Computed values

Crystal & Symmetry & Case & Theory & Volume [Å³ per atom] & experimental value \\
\hline
ordered NaZnP$_{0.5}$As$_{0.5}$ & P-6m2, no. 187 & - & WC & 20.7 & - \\
Bi2WO6 & Aea2 & at 4 GPa & DFT (PBEsol) & 13.1 & Bi2WO6 (Pca21) at ambient pressure: volume = 13.53 Å³/atom (296 K, diffraction) \\
SnFBr & C2/m, no. 12 & - & r2SCAN+rVV10 & 23.1 & - \\
CuNiLa$_2$ & Amm2, no. 38 & - & r2SCAN+rVV10 & 23.6 & - \\
VHf$_3$N$_4$ & P-6m2, no. 187 & - & r2SCAN-L & 10.9 & - \\
TaRh2Al & Fm-3m & - & DFT (PBEsol) & 14.7 & - \\
Al$_6$NiCo$_3$Ti$_2$ & I4mm, no. 107 & - & OFR2 & 12.8 & - \\
KCdIrH6 & F-43m & - & DFT (PBEsol) & 10.4 & - \\
AuCaSi & P4/nmm, no. 129 & - & vdW-DF-cx & 21.2 & - \\
Ga$_6$Se$_5$S & P3m1, no. 156 & at 3 gigapascals & r2SCAN+D3(BJ)-ATM & 22.4 & - \\
YVO4 & I41/amd & - & MACE-MPA-0+D3(BJ) (machine-learned potential) & 13.7 & volume = 13.28 Å³/atom (diffraction) \\
PdCa$_2$O$_4$ & Cmmm, no. 65 & - & MACE-MPA-0 (machine-learned potential) & 14.4 & - \\
Rh$_4$TiMg$_3$ & R-3m, no. 166 & - & DFT (PBEsol) & 14.5 & - \\
AuGeBi & P3m1 & - & optB86b-vdW & 23.8 & - \\
Ga$_4$BP$_4$Sb & R3m, no. 160 & at 3 gigapascals & SevenNet-l3i5 (machine-learned potential) & 19.4 & - \\
LuBi2O4Cl & P4/mmm & - & DFT (r2SCAN) & 16.4 & volume = 16.18 Å³/atom (diffraction) \\
NbPd2Pt & P4/mmm & - & DFT (PBEsol) & 15.2 & - \\
ordered Y$_2$Hf$_{0.5}$Zr$_{0.5}$N$_3$ & C2/m, no. 12 & - & r2SCAN+SOC & 13.5 & - \\
ordered K$_{0.5}$Rb$_{0.5}$GaTe$_2$ & I422, no. 97 & - & DFT (PBEsol) & 32.0 & - \\
LiNaSeO$_4$ & F-43m, no. 216 & - & MACE-MPA-0+D3(BJ) (machine-learned potential) & 18.5 & - \\
HfBi$_2$SrO$_6$ & R3, no. 146 & at 4 gigapascals & mBEEF & 15.1 & - \\
TlPF6 & R-3m & +0.8% biaxial strain in the (0001) plane & DFT-LDA & 13.5 & unstrained TlPF6 (Pa-3): volume = 15.64 Å³/atom (diffraction) \\
LaVO4 & I41/a & at 1.5 GPa & SCAN+rVV10 & 13.2 & LaVO4 (P21/c) at ambient pressure: volume = 13.91 Å³/atom (diffraction) \\
RhSn2 & I4/mcm & - & r2SCAN+D3(BJ) & 19.4 & volume = 19.37 Å³/atom (diffraction) \\
WSnS$_4$ & R3m, no. 160 & - & r2SCAN+D3(BJ) & 20.2 & - \\
AgPdRhZr & Pmmm, no. 47 & - & PET-OMat-S (machine-learned potential) & 16.6 & - \\
silicon dioxide & C2, no. 5 & (010) in-plane biaxial strain of -0.8% & hybrid DFT (HSE06) & 15.3 & unstrained SiO2 (P3221): volume = 13.03 Å³/atom (diffraction) \\
indium(III) antimonide-IV & Cmcm, no. 63 & - & DFT (PBEsol) & 27.0 & InSb (F-43m): volume = 34.12 Å³/atom (diffraction) \\
Sn3S2Se4 & Cm & - & rVV10 & 25.9 & - \\
ordered HgBr$_{1.5}$I$_{0.5}$ & Cm, no. 8 & - & SevenNet-l3i5+D3(BJ) (machine-learned potential) & 33.4 & - \\
MgHfIrRh & F-43m & - & DFT (PBEsol) & 15.7 & - \\
KRbS & Pnma, no. 62 & - & DFT (r2SCAN) & 32.5 & - \\